First-principles data

With WC, we obtain for SnTiS4 (P2/m) a computed band gap of 0.0 eV.
With PBE+D3(BJ), we obtain for a (010)-oriented ordered GaAs0.5P0.5 surface (Cm) (17.6 Å film) a computed band gap of 1.2 eV. As measured, bulk GaAs0.5P0.5 (alloy, F-43m) has a band gap of 2.0 eV (300 K).
Calculations on the (001) surface of CdSnO3 (C2/m) (21.1 Å film) with SevenNet-l3i5 (machine-learned potential) yield a surface energy of 0.8 J/m².
With MACE-MPA-0 (machine-learned potential), we obtain for a (010)-oriented CoCdF4 surface (Cmmm) (13.9 Å film) a surface energy of 0.4 J/m².
With optB88-vdW, we obtain for WMoS4 (Pm) an energy of formation of -1.1 eV per atom.
Calculations on the (001) surface of rock-salt LaSb (Fm-3m) (9.7 Å film) with DFT-PBE (remark: doubtful) yield a density of states within about 0.2 eV of the Fermi level of 0.116 states/eV per atom.
Calculations on ordered Sn0.5Si0.5O2 (C2) with SevenNet-0 (machine-learned potential) yield an energy of formation of -2.1 eV per atom.
With WC, we obtain for a (11-20)-oriented KO3Br surface (R3m) (11.8 Å film) an electron affinity of 2.5 eV.
With rev-vdW-DF2, we obtain for 2H-tungsten(IV) sulfide (P63/mmc) a lattice constant a of 3.171 Å, a lattice constant c of 12.39 Å, a density of 7.629 g/cm³, a mean distance to the nearest neighbour of 2.417 Å and a mean spacing of the layers of 6.197 Å. In experiments on WS2 (P63/mmc), a = 3.153, c = 12.323 Å (2H) and the density is 7.5 g/cm³ (C7).
Calculations on GeBi2Te4 (R3m) with DFT (LDA) yield an elastic constant C44 of 37.94 GPa and a Poisson's ratio (Hill average) of 0.234.
With DFT-r2SCAN, we obtain for a (100)-oriented Ni5Pd surface (C2/m) (7.5 Å film) a net moment of 0.7 μB per atom.
Calculations on LiAg2 (P2/m) with PBE+D3 yield a computed band gap of 0.0 eV.
Calculations on Al4HfZrC5 (R3m) with DFT (LDA) yield a density of states within about 0.4 eV of the Fermi level of 0.159 states/eV per atom.
With HSE06@PBE, we obtain for a (11-20)-oriented ordered Cd0.5Mg0.5Te surface (P3m1) (9.3 Å film) a computed band gap of 2.7 eV.
Calculations on sodium iron arsenide (NaFeAs) (P4/nmm) with DFT-PBEsol yield a lattice constant a of 3.871 Å and a lattice constant c of 6.865 Å. Experiment gives NaFeAs (P4/nmm) a = 3.949, c = 7.04 Å (anti-PbFCl structure, Na-deficient).
With DFT-PBEsol, we obtain for SnTiZn2O6 (R3) an energy of formation of -2.0 eV per atom.
With DFT-HSE06, we obtain for a (11-20)-oriented beta-disodium disulfide surface (8.9 Å film) an ionization potential of 4.6 eV.
Calculations on the neutral point defect Ga_Sc (site 1 of 2) in ordered ScGa0.5Al0.5O3 (R3) (40-atom cell, from the pure elements) with SevenNet-0 (machine-learned potential) yield a defect formation energy of 4.1 eV.
Calculations on MnCdCl4 (P2/m) with PBE+U yield a mean electron mass of 0.42 electron masses.
With rev-vdW-DF2, we obtain for ScGeBiTe4 (R3m) a computed band gap of 0.7 eV.
Calculations on a (010)-oriented ordered Zr0.5Ti0.5O2 surface (Pc) (9.9 Å film) with WC yield an ionization potential of 7.5 eV.
With SevenNet-l3i5 (machine-learned potential), we obtain for Ti2SnO6 (C222) a highest zone-centre vibration of the computed cell of 943.7 cm⁻¹.
Calculations on the neutral point defect V_Ca in TaCaO3 (Pm-3m) (40-atom cell, from the pure elements) with DFT-PBEsol (remark: doubtful) yield a defect formation energy of 0.1 eV.
Calculations on a (010) film of WMo2 (about 9 Å thick ({110} on the underlying cubic axes), with Ru for the outermost Mo) with DFT-PBEsol yield a work function of 4.9 eV.
With DFT (LDA), we obtain for a (001)-oriented Ni3Pt surface (C2/c) (7.3 Å film) (remark: doubtful: it includes the strain energy of another functional's geometry) a surface energy of 2.8 J/m².
Calculations on the neutral point defect As_Mg in Zn2MgAs2P4 (P-42m) (36-atom cell) with DFT-r2SCAN yield a mean outward shift of the defect site's first shell of neighbours of -0.001 Å and a largest shift of a host atom of 0.271 Å.
Calculations on a (11-20)-oriented AlGaNP surface (R3m) (5.1 Å film) with DFT-r2SCAN yield an ionization potential of 4.6 eV.
Calculations on a 2D form of alpha-germanium(II) sulfide (1 layer) with PBE0@PBE yield an ionization potential of 5.7 eV. In experiments on GeS (orthorhombic (GeS-type, Pnma)), the ionisation energy is 5.7 eV (photoemission).
Calculations on the (100) surface of CoNiAl2 (P21) (9.1 Å film) with DFT-PBE yield a work function of 4.5 eV.
With optB88-vdW, we obtain for a 2D form of BiSbSTe2 an electron affinity of 4.4 eV.
Calculations on the neutral point defect V_Ta in tantalum digermanide (TaGe2) (P3212) (27-atom cell) with rev-vdW-DF2 yield a density of states within about 0.4 eV of the Fermi level of 0.340 states/eV per atom.
Calculations on a (11-20)-oriented ordered ZnS0.5Te0.5 surface (R3m) (8.1 Å film) with WC yield an electron affinity of 3.6 eV.